First-principles data

We ran r²SCAN on trigonal Ag2 Cl1 (space group P-3m1, no. 164) and found that its volume is 19 Å3/atom.
We ran PET-OMat-S (machine-learned potential) on orthorhombic Co2 Fe3 Mn1 (space group Cmmm, no. 65) and found that its min. optical phonon freq. at Γ (imag. as negative) is 135.7 cm^-1.
Measurements on unstrained BaAgAs (P63/mmc) find a volume of 27.32 Å³/atom (diffraction). When BaAgAs (space group P63/mmc) (+3% biaxial strain in the (10-10) plane) is calculated with DFT-LDA, the volume is 27 Å3/atom.
We ran PBE+D3(BJ) on cubic Ag1 F6 Ge1 K1 (space group F-43m, no. 216) (remark: doubtful) and found that its hole conductivity effective mass (directional harmonic mean) is 2.605 m_0.
We ran DFT-LDA on 3R-MoSSe (space group R3m) (+2% uniaxial strain along [11-20]) (remark: doubtful) and found that its electron effective mass m* is 0.62 m_0.
When orthorhombic Cd2 Hg1 S2 Se1 (space group Imm2, no. 44) is calculated with rSCAN, the theoretical min. direct gap is 0.721 eV.
We ran GGA-PBE on monoclinic As4 Ge2 Mg1 Sn1 (space group Cm, no. 8) (remark: doubtful: it includes the strain energy of another functional's geometry) and found that its heat of formation is 0.1 eV atom⁻¹.
In experiments on Bi2 Ge1 Te4 (R-3m), the band gap is 0.18 eV. We ran r²SCAN on rhombohedral Bi2 Ge1 Te4 (space group R-3m, no. 166) and found that its theoretical min. direct gap is 0.728 eV.
We ran r²SCAN on anatase-type ZrO2 (space group I41/amd) (+1% biaxial strain in the (001) plane) and found that its E_strain is 2.369 meV atom⁻¹ and its average of the two in-plane principal stresses (tension taken as positive) is 2.628 GPa.
We ran PET-OMat-S (machine-learned potential) on tetragonal Bi2 Ge1 Se2 Te2 (space group I-4m2, no. 119) and found that its min. optical phonon freq. at Γ (imag. as negative) is -121.1 cm^-1.
We ran MACE-MPA-0 (machine-learned potential) on Ti8BiO7 (space group Cmmm) (+2.4% biaxial strain in the (001) plane) and found that its E_strain is 7.719 meV atom⁻¹ and its average of the two in-plane principal stresses (tension taken as positive) is 3.909 GPa.
We ran PET-OMat-S (machine-learned potential) on LiScCo4Se8 (space group F-43m) and found that its min. optical phonon freq. at Γ (imag. as negative) is 83.34 cm^-1.
We ran GGA-PBEsol on monoclinic In1 N4 Sc1 Y2 (space group P2/m, no. 10) and found that its volume is 13 Å3/atom.
We ran mBJ on orthorhombic Ge2 Se2 Sn1 Te1 (space group Imm2, no. 44) (+1.5% shear, axes [001] and [100]) and found that its theoretical min. direct gap is 0.227 eV.
When Ta3W2C5 (space group I4/mmm) (+0.8% biaxial strain in the (001) plane) is calculated with PET-OMAD-S (machine-learned potential), the volume is 11 Å3/atom.
When cubic Ge1 Rh1 (space group Pm-3m, no. 221) (+2.25% shear, axes [110] and [001]) is calculated with PET-MAD-S 1.6 (machine-learned potential), the E_strain is 0.550 meV atom⁻¹ and the shear stress is 0.621 GPa.
We ran GGA-PBE on hexagonal Ge1 Sn1 (space group P63/mmc, no. 194) and found that its average DOS within approximately ±0.2 eV of the Fermi level is 0.520 states/eV per atom.
We ran GGA-PBEsol on trigonal C1 K2 Pb2 S1 (space group P3m1, no. 156) and found that its theoretical band gap Eg is 0.0 eV.
In the lab, PbSnO3 (Fd-3m) shows a band gap of 2.8 eV (powder, UV-vis diffuse reflectance). We ran PBE0 on cubic perovskite PbSnO3 and found that its theoretical min. direct gap is 4.467 eV.
When SiSn (space group Pm-3m) is calculated with GGA-PBE, the average DOS within approximately ±0.2 eV of the Fermi level is 0.552 states/eV per atom, the ⟨vF⟩ is 13.15 10⁵ m/s and the total energy with respect to the Pm structure is 309.6 meV atom⁻¹.
When tetragonal Ge2 Pb1 Si1 (space group P-4m2, no. 115) ((001) plane strained biaxially by -0.5%) is calculated with r²SCAN, the strain along the (001) plane normal is 0.410 %.
We ran r²SCAN on tetragonal B1 Co3 N3 (space group P4/mmm, no. 123) (remark: not the ground state) and found that its average DOS within approximately ±0.2 eV of the Fermi level is 0.640 states/eV per atom, its near-EF spin polarization is -68.55 % and its maximum atom-resolved spin moment is 2.185 Bohr magnetons.
When L12 Pt3Sn (space group Pm-3m, no. 221) ((110) plane strained biaxially by -2.25%) is calculated with GGA-PBEsol, the theoretical band gap Eg is 0.0 eV.
When cubic Mn1 O4 Rh2 (space group Fd-3m, no. 227) ((001) plane strained biaxially by +2.4%) is calculated with GGA-PBEsol, the maximum atom-resolved spin moment is 4.201 Bohr magnetons and the average of the two in-plane principal stresses (tension taken as positive) is 4.875 GPa.